compound & space group & case & theory & remark & result & experiment \\
\hline
Al$_{3}$Ni$_{4}$Ta & R$\bar{3}$m, No. 166 & - & r²SCAN & - & real part ε$_{1}$ of the complex permittivity for 633 nm light 0.55 & - \\
ZrO$_{2}$ (zirconium(IV) oxide) & P4$_{2}$/nmc, No. 137 & Re dopant on a Zr site, in the growth limit that most favours this defect & r2SCAN with HSE06 band edges & - & E$_{form}$ (E$_{F}$ at midgap) 1.09 eV & - \\
SrNb2O6 & P21/c & F on O's site, site 4e at 0.25 0.14 0.37, in the growth that favours it most & r2SCAN with HSE06 band edges & further charges may be stable & defect formation energy at the valence band maximum (q = 0) 0.43 eV & - \\
Cs2Rb3IrO6 & C2/m & 193Ir Mössbauer spectrum & r²SCAN & - & Ir quadrupole splitting -2.49 mm/s; zz component of the Ir electric-field-gradient tensor in its principal axis system -16.0 ×10²¹ V/m²; Ir quadrupolar asymmetry parameter η$_{Q}$ 0.22 & - \\
MnBa$_{2}$S$_{3}$ & Pnma, No. 62 & - & r²SCAN & - & Néel temperature T$_{N}$ 25 K & Néel temperature 21.1 K (the upper of two magnetic transitions, from susceptibility and heat capacity, on a single crystal) \\
elpasolite ScNaK$_{2}$F$_{6}$ & - & free carriers (electrons) & HSE06+SOC & - & absolute Seebeck coefficient S(T = 600 K) at doping level N = 1e+18 cm⁻³ -510 μV/K; absolute Seebeck coefficient S(T = 600 K) at doping level N = 1e+19 cm⁻³ -314 μV/K; absolute Seebeck coefficient S(T = 600 K) at doping level N = 1e+20 cm⁻³ -137 μV/K; absolute Seebeck coefficient S(T = 600 K) at doping level N = 1e+21 cm⁻³ -34 μV/K & - \\
W$_{2}$Bi$_{2}$O$_{9}$ & Pbcn, No. 60 & Co dopant on a W site, in the growth limit that most favours this defect & r2SCAN with HSE06 band edges & further charges may be stable & defect formation energy at the valence band maximum (q = +2) 2.27 eV; defect formation energy at the valence band maximum (q = +1) 3.35 eV; defect formation energy at the valence band maximum (q = 0) 4.87 eV; defect formation energy at the valence band maximum (q = -1) 5.84 eV; defect formation energy at the valence band maximum (q = -2) 7.03 eV; defect formation energy at the valence band maximum (q = -3) 8.70 eV & - \\
ordered Mg$_{0.8}$Zn$_{0.2}$O & C2/m, No. 12 & Mg self-interstitial & r2SCAN with HSE06 band edges & further charges may be stable & unpaired electron count at charge +2 0.00; unpaired electron count at charge +1 1; unpaired electron count at charge 0 0.00 & - \\
TiEuRbO$_{4}$ & P4/nmm, No. 129 & - & r²SCAN & - & Ti–O nearest-neighbor distance 1.75 Å; Eu–O nearest-neighbor distance 2.21 Å; Rb–O nearest-neighbor distance 2.77 Å & - \\
CoVAs & Pnma, No. 62 & - & r²SCAN & - & maximum magnon velocity v$_{max}$ 61 km/s; min. magnon speed 25 km/s & - \\
YLaC & C2/m, No. 12 & - & r2SCAN+rVV10 & - & average volume per atom 25.3 Å3/atom & - \\
PtCe & Cmcm, No. 63 & - & SCAN & - & spin moment at the Ce site 0.66 Bohr magnetons & - \\
Bi4O4Se3 & Amm2 & - & HSE06+SOC & - & 300 K thermoelectric power (TEP) without doping 387 μV/K & - \\
FePt4Au & P4/mmm & 197Au Mössbauer spectrum & r²SCAN & - & Au quadrupole splitting -0.18 mm/s; zz component of the Au electric-field-gradient tensor in its principal axis system -1.70 ×10²¹ V/m²; Au quadrupolar asymmetry parameter η$_{Q}$ 0.00 & - \\
Ce2FeIr3Si4 & P-4m2 & - & r²SCAN & - & zz component of the Fe electric-field-gradient tensor in its principal axis system -1.44 ×10²¹ V/m²; Fe quadrupolar asymmetry parameter η$_{Q}$ 0.08 & - \\
Ir2Si3 & P63/mmc & - & r²SCAN & - & zz component of the Ir electric-field-gradient tensor in its principal axis system -24.3 ×10²¹ V/m²; Ir quadrupolar asymmetry parameter η$_{Q}$ 0.00; absolute value of the nuclear quadrupole coupling constant of iridium 479 MHz; frequency of the uppermost Ir NQR line 239 MHz & - \\
PtPdLa$_{2}$ & P2$_{1}$/m, No. 11 & - & r²SCAN & - & zz component of the Pt electric-field-gradient tensor in its principal axis system 13.0 ×10²¹ V/m²; Pt quadrupolar asymmetry parameter η$_{Q}$ 0.35 & - \\
Zn$_{2}$FrF$_{6}$ & P$\bar{3}$1m, No. 162 & - & HSE & - & maximum absolute site-projected moment within F spheres 0.20 Bohr magnetons; maximum absolute site-projected moment within Zn spheres 0.14 Bohr magnetons & - \\
SbAs (antimony arsenide) & R3m, No. 160 & - & vdW-DF2 & - & E$_{f}$ 0.00 eV atom⁻¹ & - \\
zinc-blende indium mononitride & - & S dopant on a N site, host decomposition products as atomic reservoirs & r2SCAN with HSE06 band edges & further charges may be stable; Its formation energy is below zero at every Fermi level, so either the crystal takes up this defect in bulk, or a competing phase that would limit it isn't listed & defect formation energy at the valence band maximum (q = +1) -0.75 eV; defect formation energy at the valence band maximum (q = 0) -0.28 eV & - \\
Zn$_{4}$FeTi$_{5}$ & P4/mmm, No. 123 & - & r2SCAN+SOC & - & m$_{orb}$(Fe) for M ∥ c 0.026 Bohr magnetons; m$_{orb}$(Fe) for M ∥ a 0.026 Bohr magnetons & - \\
CuO$_{2}$F$_{2}$ & C2/m, No. 12 & - & r2SCAN+rVV10 & - & electron effective mass along b 7.3 m_e & - \\
AlPd$_{9}$Mn$_{2}$ & P4/mmm, No. 123 & - & r2SCAN+SOC & - & MAE per unit volume -0.12 MJ/m³; MCA energy -0.065 meV per magnetic atom & - \\
Ge8Te7Se & R3m & Ge vacancy, site 9b at 0.16 0.84 0.83, in the growth that favours it most & r2SCAN+rVV10 with HSE06 band edges & - & E$_{form}$ (E$_{F}$ at midgap) -0.57 eV & - \\
Au2PdAl & Cmcm & 197Au Mössbauer spectrum & r²SCAN & - & Au quadrupole splitting -1.40 mm/s; zz component of the Au electric-field-gradient tensor in its principal axis system -12.6 ×10²¹ V/m²; Au quadrupolar asymmetry parameter η$_{Q}$ 0.52 & - \\
3R-moly disulfide & R3m, No. 160 & Cl dopant on a S site, Wyckoff position 3a (0, 0, 0.42) & HSE & - & zero-phonon line (ZPL) for hole capture at q = 0 0.87 eV; lattice relaxation energy for hole capture by the 0 charge state 0.18 eV; average phonon energy for hole capture in charge state 0 31 meV; photoluminescence peak energy for radiative recombination of a valence-band hole with the defect in charge state 0 0.69 eV; PL FWHM (300 K, hole capture, initial charge 0) 0.24 eV & - \\
NaZr$_{2}$(PO$_{4}$)$_{3}$ (sodium dizirconium tris(phosphate)) & R$\bar{3}$c, No. 167 & at T = 300 K & r²SCAN & - & a-axis phonon thermal conductivity κ$_{ph}$ 2.2 W/m-K; lattice thermal conductivity along [010] 2.2 W/m-K; lattice thermal conductivity κ$_{l}$ in the c direction 1.7 W/m-K & - \\
CrSrSi$_{4}$O$_{10}$ & P4/ncc, No. 130 & at T = 300 K & r2SCAN+U & - & Γ$_{4ph}$ as a percentage of Γ$_{total}$ for heat-carrying phonons 12; percentage contribution of tunneling to thermal conductivity 41 & - \\
HgCs$_{3}$Br$_{6}$ & Cmc2$_{1}$, No. 36 & - & r2SCAN+rVV10 & - & zz component of the Hg electric-field-gradient tensor in its principal axis system -29.2 ×10²¹ V/m²; Hg quadrupolar asymmetry parameter η$_{Q}$ 0.76; absolute value of the nuclear quadrupole coupling constant of mercury 273 MHz; frequency of the uppermost Hg NQR line 149 MHz & - \\
Ga$_{3}$Pt$_{2}$IrLa$_{3}$ & P$\bar{6}$2m, No. 189 & - & r²SCAN & - & zz component of the Ir electric-field-gradient tensor in its principal axis system -20.8 ×10²¹ V/m²; Ir quadrupolar asymmetry parameter η$_{Q}$ 0.00 & - \\
a-SiAsSbS (atomic ratio Si:As:Sb:S = 9:14:10:67) & - & - & a learned potential & the network and its density may be an artifact of the potential & average coordination 2.429 & - \\
AuEuP & P6$_{3}$/mmc, No. 194 & - & r²SCAN & - & absolute value of the nuclear quadrupole coupling constant of gold 595 MHz; frequency of the uppermost Au NQR line 298 MHz & - \\